Task: estimate the MGGAC result for Cd<sub>6</sub>S<sub>3</sub>SeTe<sub>2</sub> [P3m1].
Answer: hole conductivity effective mass (directional harmonic mean) 0.416 m0

Q: What does DD-r2SCANH+SOC give for Hf<sub>2</sub>NbV<sub>5</sub>S<sub>12</sub> [P1]?
A: The calculated direct gap E<sub>g</sub>,dir is 1.150 eV.

Task: estimate the GGA-PBEsol result for RuPtAgAl [F-43m] (remark: without LO-TO splitting).
Answer: top zone-centre optical mode 255 cm⁻¹

Q: What does GGA-PBEsol give for PbBi<sub>2</sub>TiO<sub>6</sub> [R3]?
A: The C<sub>13</sub> is 61.19 GPa, the C<sub>33</sub> is 69.09 GPa, the C<sub>44</sub> is 21.38 GPa, the VRH Poisson's ratio is 0.414, the longitudinal acoustic velocity (polycrystalline average) is 3.486 km s⁻¹ and the shear sound speed (polycrystalline) is 1.337 km s⁻¹.

Q: What does WC give for BaAuSn [P-6m2]?
A: The average volume per atom is 29.1 Å³ per atom.

Q: What does MGGAC give for GeAs2 [Pa-3] (on the lattice of SiAs2)?
A: The average DOS within approximately ±0.4 eV of the Fermi level is 0.175 states/eV per atom.

Q: What does HSE06+D3(BJ) give for NbVS<sub>3</sub>Te [P3m1]?
A: The ΔE<sub>f</sub> is -1.03 eV per atom.

Q: What does r²SCAN give for Ba<sub>2</sub>Cu<sub>2</sub>In [Immm] (on the lattice of Ba2Ag2In)?
A: The average DOS within approximately ±0.2 eV of the Fermi level is 0.714 states/eV per atom, the orientationally averaged unscreened plasma frequency is 3.520 eV and the bulk resistivity × MFP, directional mean is 18.63 10⁻¹⁶ Ω m².

Task: estimate the PET-OMat-S (machine-learned potential) result for AgCuAl<sub>2</sub> [R3m].
Answer: arithmetic mean of the Voigt and Reuss shear moduli 25.22 GPa, polycrystalline Young's modulus (Hill) 69.74 GPa, C<sub>11</sub> 128.6 GPa, C<sub>12</sub> 85.20 GPa, C<sub>13</sub> 67.72 GPa and C<sub>33</sub> 200.1 GPa

Q: What does r2SCAN+SOC give for Ti<sub>3</sub>Ga [Pmmn]?
A: The average volume per atom is 16.2 Å³ per atom.
Experimentally, Ti3Ga (P63/mmc) has a volume of 16.54 Å³/atom (diffraction).

Q: What does r2SCAN+rVV10 give for hexagonal boron nitride (+1.2% biaxial strain in the (0001) plane)?
A: The energy difference ΔE with respect to the unstrained lattice is 8.419 meV atom⁻¹ and the average of the two in-plane principal stresses (tension taken as positive) is 12.88 GPa.

Task: estimate the HSE06+D3(BJ) result for AgGeSeS<sub>2</sub> [C2/m] (+3% biaxial strain in the (001) plane, other dimensions held).
Answer: calculated E<sub>g</sub> 0.00 eV

Task: estimate the r2SCAN+D4 result for barium monoaluminate [Ama2] (remark: without LO-TO splitting).
Answer: top zone-centre optical mode 951 cm⁻¹

Task: estimate the HSE06 result for Ba2FeTaO6 [Fm-3m] (remark: not the ground state).
Answer: net magnetic moment μ 0.50 μB/atom

Q: What does GGA-PBEsol give for TaNiCu [P-6m2]?
A: The frequency of the lowest Γ-point optical mode (negative values denote imaginary frequencies) is 97.67 cm⁻¹, the basal-plane ρ<sub>e</sub>-ph at 300 K is 26.46 uOhm cm, the c-axis electron-phonon resistivity at 300 K is 21.35 uOhm cm, the electron-phonon coupling parameter is 0.675 and the 300 K electron mean free path is 3.632 nm.

Q: What does HSE06 give for Cd2B [P-3m1]?
A: The frequency of the lowest Γ-point optical mode (negative values denote imaginary frequencies) is 34.82 cm⁻¹.